{"compound": "AlGaIn₂P₄", "space_group": "Cm", "system": "-3.6% (100) biaxial strain, out-of-plane dimension fixed", "method": "r2SCAN", "wavenumber of the lowest-lying optical phonon at the Brillouin zone centre (negative if imaginary) [cm^-1]": 56.14, "direction-averaged optical dielectric constant": 8.696, "zero-frequency electronic refractive index (directional average)": 2.949}
{"compound": "B2 AlPd", "system": "(001)-plane biaxial strain: +1.2%", "method": "PBEsol", "density of states within about 0.2 eV of the Fermi energy [states/eV per atom]": 0.318, "mean magnitude of the group velocity on the Fermi surface [10⁵ m/s]": 10.38}
{"compound": "MgGeO3", "space_group": "C2/m", "lab value": "MgGeO3 (R-3): highest zone-centre phonon = 719 cm⁻¹ (powder, 293 K, Raman spectroscopy)", "method": "PET-OMAD-S (machine-learned potential)", "remark": "without LO-TO splitting", "highest-frequency Γ mode without LO–TO splitting [cm^-1]": 826}
{"compound": "Ba₂CrNbS₆", "space_group": "Fm-3m", "method": "PBEsol", "remark": "not the ground state", "net spin moment [Bohr magnetons per atom]": 0.3}
{"compound": "Sc₂ZnZr₃", "space_group": "P4/mmm", "method": "LDA", "volume [Å³/atom]": 20}
{"compound": "Al₄BSb₅", "space_group": "Cm", "method": "HSE06", "formation energy per atom [eV per atom]": -0.1}
{"compound": "Ge₂HfNbTa₂", "space_group": "Cmcm", "method": "BEEF-vdW", "density of states within about 0.4 eV of the Fermi energy [states/eV per atom]": 0.485}
{"compound": "Ce₂O₂S", "space_group": "P-3m1", "method": "SOGGA", "calculated VBM–CBM gap [eV]": 0.0}
{"compound": "BPdPt₂", "space_group": "Imma", "method": "HSE12s", "volume [Å³/atom]": 14}
{"compound": "Co₄SnY", "space_group": "Cmmm", "method": "HSE06", "volume [Å³/atom]": 17}
{"compound": "Cu₂SSe₃SiZn", "space_group": "Cm", "system": "+1.6% (001) biaxial strain, out-of-plane dimension fixed", "method": "PET-OMat-S+D3(BJ) (machine-learned potential)", "remark": "without LO-TO splitting", "highest-frequency Γ mode without LO–TO splitting [cm^-1]": 436}
{"compound": "Cu₃Sn", "space_group": "P6₃/mmc", "system": "(11-20)-plane biaxial strain: -1.5%", "lab value": "unstrained Cu3Sn (Cmcm): volume = 14.28 Å³/atom (293 K, diffraction)", "method": "LDA", "volume [Å³/atom]": 13}